Calculations on Nb2 Pt1 (No. 140) with PET-MAD-S 1.6 (machine-learned potential) (remark: without LO-TO splitting) yield a highest Γ-point phonon frequency of 264 cm^-1.
With MACE-MPA-0 (machine-learned potential), we obtain for Al3 Rh1 Sn2 Y3 (No. 189) a lowest zone-center optical phonon frequency (negative if imaginary) of 96.35 cm^-1.
Calculations on KRbH2I4 (I422) with BEEF-vdW yield a mh* (harmonic average over directions) of 0.974 mₑ, a GH of 4.58 GPa, a Young's modulus E in the Hill approximation of 11.72 GPa, a highest phonon frequency at q = 0 for the cell used in the calculation of 652.6 cm^-1, a Hill-averaged Poisson ratio of 0.280 and a longitudinal wave velocity of the polycrystalline aggregate of 2.116 km s⁻¹.
With r²SCAN, we obtain for Ga3 In1 P2 Sb2 (No. 156) (+3% biaxial strain in the (0001) plane, other dimensions held) (remark: without LO-TO splitting) a highest Γ-point phonon frequency of 332 cm^-1.
Calculations on IrCu4Al3 (P3m1) with OFR2 yield an average volume per atom of 13.2 Å³ per atom.
With HSE06, we obtain for Ag1 C4 In1 N4 (No. 215) (at 6 GPa) a calculated Eg (direct) of 5.603 eV.
With PET-OMat-S+D3(BJ) (machine-learned potential), we obtain for Br1 Cl3 Sr4 Te2 (No. 8) an E_f of -2.32 eV/atom.
Calculations on lutetium pyrosilicate (No. 12) (+1.5% biaxial strain in the (100) plane) with PBEsol+D3(BJ) yield a calculated Eg (direct) of 4.691 eV. As measured, unstrained Lu2Si2O7 (C2/m) has an optical gap of 7.15 eV (10 K, exciton peak in synchrotron VUV luminescence excitation).
With r²SCAN, we obtain for antiperovskite Ti3InN (+4.5% uniaxial strain along [001]) a lowest zone-center optical phonon frequency (negative if imaginary) of 163.3 cm^-1.
Calculations on Cd2HgS2Se (P1) with rVV10 yield a volumetric mass density of 6.476 g/cc, an average nearest-neighbour interatomic distance of 2.524 Å, an a of 4.119 Å, a unit cell dimension b of 7.257 Å, a lattice parameter c of 10.50 Å and an average nearest-neighbor distance around Hg (CN = 2) of 2.499 Å.
Calculations on Ba3SrH6Br2 (Cm) with r²SCAN yield an average volume per atom of 20.9 Å³ per atom.
With r²SCAN, we obtain for Li1 S2 Y1 (No. 141) an E_f of -2.14 eV/atom.
With SevenNet-l3i5 (machine-learned potential), we obtain for Pb1 Pt2 Sc1 (No. 225) (on the lattice of ScCo2Pb) a lowest zone-center optical phonon frequency (negative if imaginary) of 98.55 cm^-1.
With r²SCAN, we obtain for Al3 As1 Sb2 (No. 44) a mh* (harmonic average over directions) of 0.227 mₑ.
Calculations on Ge5SSe2Te2 (R3m) with PBEsol yield an E_f of -0.18 eV/atom.
With r2SCAN0+SOC, we obtain for Ga2 O7 Si2 (No. 227) a calculated Eg (direct) of 5.408 eV.
Calculations on In1 Pd7 (No. 139) with PET-OMAD-S (machine-learned potential) yield an average volume per atom of 15.1 Å³ per atom.
Calculations on ordered GaP0.5Sb0.5 (No. 12) with HSE12s yield a density of states within about 0.2 eV of the Fermi energy of 0.370 states/eV per atom and a ⟨vF⟩ of 9.927 10⁵ m/s.
With r²SCAN, we obtain for C4 Ti1 W3 (No. 187) (remark: doubtful: two programs disagree under PBEsol) a magnetic moment of 0.07 μB per atom.
With PBEsol, we obtain for Cu3Au-type TiIr3 (at 2 GPa) an average volume per atom of 14.0 Å³ per atom. In the lab, TiIr3 (Pm-3m) at ambient pressure shows a volume of 14.36 Å³/atom (diffraction).
With MS2, we obtain for Ta1 Zn3 (No. 187) (on the lattice of TaAu3) a density of states within about 0.2 eV of the Fermi energy of 0.542 states/eV per atom and a ⟨vF⟩ of 5.116 10⁵ m/s.
Calculations on chalcopyrite silver thiogallate (+1.5% biaxial strain in the (110) plane) with HSE06 (remark: without LO-TO splitting) yield a highest Γ-point phonon frequency of 355 cm^-1. Measurements on unstrained AgGaS2 (I-42d) find a highest zone-centre phonon of 368.3 cm⁻¹ (E(TO) mode).
Calculations on titanium trialuminide (No. 194) with r²SCAN yield a volumetric mass density of 3.432 g/cc, an average nearest-neighbour interatomic distance of 2.758 Å, an a of 5.546 Å, a lattice parameter c of 4.679 Å and an average nearest-neighbor distance around Al (CN = 12) of 2.803 Å. In the lab, TiAl3 (I4/mmm) shows a density of 3.35 g/cm³.
Calculations on Au1 Ta1 Ti2 (No. 40) with PBEsol yield a bulk modulus B0 of 178 GPa.
Calculations on B4 magnesium selenide (+1.2% biaxial strain in the (11-20) plane) with r2SCAN-L yield a calculated Eg (direct) of 3.101 eV. In experiments on unstrained MgSe (zincblende, F-43m), the band gap is 4.0 eV.
Calculations on Al2 Co2 Ta1 (No. 69) with rVV10+SOC yield a magnetic moment of 0.53 μB per atom.
With PET-MAD-S 1.6+D3(BJ) (machine-learned potential), we obtain for RuO4 (I-42m) (at 3 GPa) an average volume per atom of 13.4 Å³ per atom.
With revM11, we obtain for Ge1 Nb1 Rh1 (No. 216) (+1.5% uniaxial strain along [110], other dimensions held) a calculated energy gap of 5.79 eV.
With BEEF-vdW, we obtain for Co2 Fe1 Mg4 (No. 139) a density of states within about 0.2 eV of the Fermi energy of 1.088 states/eV per atom, a degree of spin polarisation around EF of -64.43 % and a highest spin moment of any atom of 2.400 Bohr magnetons.
With HSE06+D3(BJ), we obtain for Hf2 S4 Se1 Sn1 Te1 (No. 8) (+2.25% shear strain between [100] and [010]) (remark: doubtful) a calculated Eg (direct) of 1.195 eV and a total energy per atom referenced to zero strain of 0.625 meV atom⁻¹.
Calculations on Bi1 Cl6 Mg1 Tl1 (No. 149) (-1.2% biaxial strain in the (11-20) plane) with r²SCAN yield a total energy per atom referenced to zero strain of 0.546 meV atom⁻¹ and an average in-plane normal stress (+ tensile, − compressive) of -0.233 GPa.
Calculations on MgAgGaTe3 (Cm) with HSE06 yield a calculated energy gap of 1.03 eV.